Calculations on ThNiIrGa$_{2}$ (P4/nmm) with r²SCAN yield an atomic volume of 18 Å^3/atom.

With GGA-PBEsol, we obtain for hexagonal zirconium monoxide (P-62m) an atomic volume of 13 Å^3/atom. In experiments on ZrO (Fm-3m), the volume is 12.33 Å³/atom (diffraction).

With r2SCAN+rVV10, we obtain for Ti$_{2}$ReTl (P4/nmm) an atomic volume of 18 Å^3/atom.

With r²SCAN, we obtain for KNb8O14 (P-3m1) an atomic volume of 12 Å^3/atom.

Calculations on Pd$_{4}$InGa$_{3}$ (R3) with r²SCAN yield an atomic volume of 16 Å^3/atom.

Calculations on Zn3Be12PtSe16 (I-42m) (no spin) with r2SCANh yield an atomic volume of 18 Å^3/atom.

With r2SCAN+rVV10, we obtain for MgBe$_{4}$Se$_{3}$S$_{2}$ (Cmc2$_{1}$) an atomic volume of 18 Å^3/atom.

Calculations on Sr2Ca4Zn2As2Se5 (R-3m) with r2SCAN+rVV10 yield an atomic volume of 25 Å^3/atom.